YVF5 (C2/c), at 300 K by r2SCAN+U => κL along a 5.0 W/(m K), lattice thermal conductivity along the b axis 2.7 W/(m K), c-axis phonon thermal conductivity kph 3.3 W/(m K)
rock-salt lanthanum antimonide (#225) by r2SCAN+rVV10 => rms vibrational amplitude of lanthanum along a single axis at T = 298 K 0.087 angstrom, rms vibrational amplitude of antimony along a single axis at T = 298 K 0.089 angstrom
triclinic C16H20MnN8O6 (#2) by r2SCAN+rVV10 (remark: without LO-TO splitting) => highest phonon wavenumber at q = 0 (without LO–TO splitting) 3359 1/cm
cubic VRuAs (#216) by r²SCAN => position of the strongest infrared absorption band 259 1/cm, integrated intensity of the strongest infrared absorption band 2979 km/mol, total IR intensity 3491 km/mol, highest infrared-active longitudinal optical mode frequency 337 1/cm
monoclinic BaSrAs4 (#6) by r2SCAN+rVV10 => vibrational free energy at 50 K 23 meV/atom, vibrational free energy at 100 K 17 meV/atom, vibrational free energy at 200 K -8 meV/atom, vibrational free energy at 298 K -44 meV/atom, vibrational free energy at 600 K -200 meV/atom, vibrational free energy at 1000 K -466 meV/atom
rhombohedral InAlCr2O6 (#146) by r2SCAN+U => average on-site harmonic force constant for indium 300 N/m, average on-site harmonic force constant for aluminum 272 N/m, average on-site harmonic force constant for chromium 366 N/m, average on-site harmonic force constant for oxygen 243 N/m
rhombohedral Ba6Lu2W3O18 (#166) by r²SCAN => highest infrared-active longitudinal optical mode frequency 852 1/cm
HfTe4 (P4/mcc) by PBEsol with spin–orbit coupling => ρa(300 K) 72 μΩ cm, ρ (I ∥ c) at room temperature 55 μΩ cm
monoclinic MgZn3S4 (#6) by r²SCAN => formation energy from the elements -1.14 eV atom⁻¹
wittichenite-type Cu3SbS3 by r2SCAN with spin–orbit coupling (remark: The undoped crystal's own electrons and holes change the coefficient by 10 μV/K or more up to 10¹⁸ per cm³ at 900 K, and the second set's often at heavier doping and lower temperature too. Those values hang on the gap, and on giving electrons and holes the same relaxation time. r2SCAN usually makes a gap too narrow. HSE06 gives these bands a gap of 1.93 eV) => undoped Seebeck coefficient α at 600 K (scattering rate ∝ DOS) -120 μV/K, undoped Seebeck coefficient α at 900 K (scattering rate ∝ DOS) -254 μV/K
TbFeO3 (Pnma) by HSE06 => electronic contribution to the dielectric constant 5.00, optical refractive index 2.24, optical anisotropy Δn 0.049, reflectance in the transparent region below the gap 0.146, electronic polarizability 7.74 Å³ per formula unit [lab value: electronic permittivity 4.82 (orthorhombic perovskite, single crystal, along a, 300 K, infrared reflectivity fit)]
monoclinic caesium niobate (#14), 300 K by r²SCAN => lattice thermal conductivity 0.85 W/(m K), lattice thermal conductivity without isotope scattering 0.85 W/(m K), lattice thermal conductivity at a grain size of 100 nm 0.79 W/(m K), thermal diffusivity α (lattice only) 0.49 mm²/s, CV 1.74 MJ/(m³ K), anharmonic linewidth/frequency (heat-capacity-weighted, %) 3.4